First-principles data

Li₂ZnSiTe₄ [I4̄, #82]
functional: derived from HSE06, and from the study of doping limits (r2SCAN, against HSE06's band edges)
doping-limit window width: 0.89 eV

anti-Ruddlesden-Popper Ca₄Sb₂O [I4/mmm, #139]
functional: HSE06
calculated Eg^dir: 1.84 eV
calculated energy gap including spin-orbit interaction: 1.34 eV

MgFe₂Ir₄Be [I4₁/amd, #141]
functional: r2SCAN
K0: 236 GPa

Bi4O7 [Cmcm]
functional: a learned potential, on a structure that the potential relaxed and DFT didn't
mean atomic volume of the structure optimised with a machine-learned potential and not with DFT: 14.63 A^3/atom
formation energy from a machine-learning potential on its own relaxed structure without DFT relaxation: -1.055 eV/atom
ML-potential decomposition energy (negative if stable, structure relaxed by the potential and not by DFT): 46 meV atom⁻¹
measured: Bi4O7 (P-1): volume 15.47 Å³/atom (diffraction)

ReO [P3̄m1, #164], no spin
functional: r2SCAN
cell volume per atom: 13 A^3/atom

Sb₄(AsN₂)(N₃)₁₁ [P1, #1], no spin
functional: r2SCAN+rVV10
ΔEf: 0.6 eV/atom

BaCu3Al2 [Cmcm]
functional: r2SCAN
cell volume per atom: 19 A^3/atom

KPb₅ScO₁₂ [Cm, #8]
functional: r2SCAN+rVV10
total magnetic moment per atom: 0.0 μB/atom

Ta₆BCN [P312, #149]
functional: r2SCAN
K0: 265 GPa

(011) Ru₂RhGe₃ surface [P2₁2₁2₁, #19]
functional: r2SCAN
E_surf: 1.4 J m⁻²

Cs₆InGaNb₈W₈O₄₈ [P1, #1]
functional: r2SCAN+U
cell volume per atom: 16 A^3/atom

Be₂BPN₄ [I4̄, #82]
functional: r2SCAN, at 300 K with vibrations
vibrationally corrected r²SCAN volume at 300 K: 7.31 A^3/atom

ZnGeO3 [P3112], (0001) surface
functional: the study of adsorption in HSE06+D4 (starting from r2SCAN's structures)
remark: at this coverage
ΔE_H* (HSE06+D4): 1.27 eV

Zr₃Ta₆PbSnC₇ [P3m1, #156]
functional: r2SCAN
crystallographic density Dx: 11.57 g/cm^3
energy above the convex hull of competing phases: 55 meV atom⁻¹
atomization energy per atom: 7.60 eV/atom
total DOS at the Fermi energy: 0.23 per eV per atom

Zr₂Si [I4/mcm, #140]
functional: r2SCAN+rVV10
ΔEf: -0.8 eV/atom
measured: formation enthalpy -210 kJ/mol, or -0.724 eV/atom (298 K)

Nb₆Ni₁₆Ge₃As₄ [R3̄m, #166]
functional: r2SCAN
total DOS at the Fermi energy: 0.82 per eV per atom

CuPtO₃ [P1̄, #2]
functional: r2SCAN+U
ΔEf: -0.7 eV/atom

(111) La₄MgNi surface [F4̄3m, #216], another cut, no spin
functional: r2SCAN
E_surf: 0.9 J m⁻²

Mg2ZnBeTe4 [Cm]
functional: r2SCAN+rVV10
cell volume per atom: 29 A^3/atom

Mg₃BN₃ [P4/mmm, #123]
functional: HSE06
calculated electronic band gap: 1.3 eV

sulvanite-type Cu₃TaS₄
functional: HSE06
calculated Eg^dir: 3.44 eV

Li₇AsO₂ [Fd3̄m, #227]
functional: r2SCAN
cell volume per atom: 11 A^3/atom

(111) Sc₄Hf₃O₁₂ surface [P1̄, #2]
functional: r2SCAN
E_surf: 1.0 J m⁻²

PdTi₁₅Sn₄O₄₀ [P1̄, #2]
functional: r2SCANh
total magnetic moment per atom: 0.0 μB/atom

Ni5Fe4S4 [I4/m]
functional: r2SCAN
total magnetic moment per atom: 0.0 μB/atom

(011) Zr₃NiN surface [Cmcm, #63], no spin
functional: r2SCAN
E_surf: 2.0 J m⁻²

SrV₄O₁₀ [P1̄, #2]
functional: r2SCAN+U
calculated Eg^dir: 1.24 eV

BaCu₂O₄ [I4₁/a, #88]
functional: r2SCAN
shear modulus μ: 32 GPa
elastic modulus (E): 87 GPa

LaMoN₃ [Pna2₁, #33]
functional: r2SCAN
ΔEf: -1.1 eV/atom

Hf₃NiSb₇ [Pnma, #62]
functional: r2SCAN
ΔEf: -0.4 eV/atom

KTa₁₀Nb₄S₄ [P4/mmm, #123]
functional: r2SCAN
cell volume per atom: 19 A^3/atom

Ti₃₀WMo₆N₃₉ [P3̄1m, #162]
functional: r2SCAN
total magnetic moment per atom: 0.0 μB/atom